When PtNiGe2 in Pmc21 is calculated with MACE-MPA-0 (machine-learned potential), the cell volume per atom is 15.3 Å³/atom.

We ran r²SCAN+D4 on Mg5Zn2O7 in C2/m (+3% uniaxial deformation along [010]) and found that its mh* (harmonic average over directions) is 2.097 mₑ.

We ran MACE-MPA-0 (machine-learned potential) on HfZr2TiSe8 in Pmm2 and found that its cell volume per atom is 22.7 Å³/atom.

When ordered ZnS0.875Se0.125 in Pm (under uniaxial strain of +3% in the [010] direction, other dimensions fixed) is calculated with HSE06@PBE, the calculated lowest direct bandgap is 2.796 eV.

We ran PET-OMat-S (machine-learned potential) on wurtzite CdTe in P63mc (started as wurtzite) and found that its ΔEf is -0.46 eV per atom. In experiments on CdTe (ZnS type, F-43m), the formation enthalpy is -24.33 kcal/mol (298 K).

We ran DFT (LDA) on ordered NaBr0.75Cl0.25 in Pm-3m and found that its average electron effective mass is 0.31 mₑ.

When GaAlB2N4 in P-6m2 is calculated with PBE0@PBE, the calculated band gap is 4.37 eV.

We ran hybrid DFT (HSE06) on TiSiO4 in Cmmm ((010) plane strained biaxially by +0.8%) and found that its calculated band gap is 2.60 eV.

When EuB6 in Pm-3m is calculated with DFT-PBEsol, the cell volume per atom is 10.0 Å³/atom. As measured, EuB6 (Pm-3m) has a volume of 10.51 Å³/atom (diffraction).

When As3InS3Se3 in R3m is calculated with PET-OMAD-S+D3(BJ) (machine-learned potential), the bulk modulus B0 is 51 GPa.

We ran DFT (r2SCAN) on ordered Ta0.5Nb0.5Ga3 in P4/mmm ((001) plane strained biaxially by -1.5%) and found that its electronic DOS in a window of about ±0.2 eV centered on the Fermi energy is 0.131 states/eV per atom, its strain energy per atom is 8.171 meV per atom and its mean in-plane normal stress in the tension-positive convention is -5.560 GPa.

We ran MACE-MPA-0 (machine-learned potential) on W2MoO9 in Cmmm and found that its Hill shear modulus is 94.67 GPa, its Young's modulus (Voigt–Reuss–Hill average) is 237.0 GPa, its isotropic Poisson ratio (VRH) is 0.251, its polycrystalline longitudinal sound velocity is 7.282 km s⁻¹, its transverse wave speed cT in a polycrystalline solid is 4.196 km s⁻¹ and its ΘD (elastic) is 554.7 K.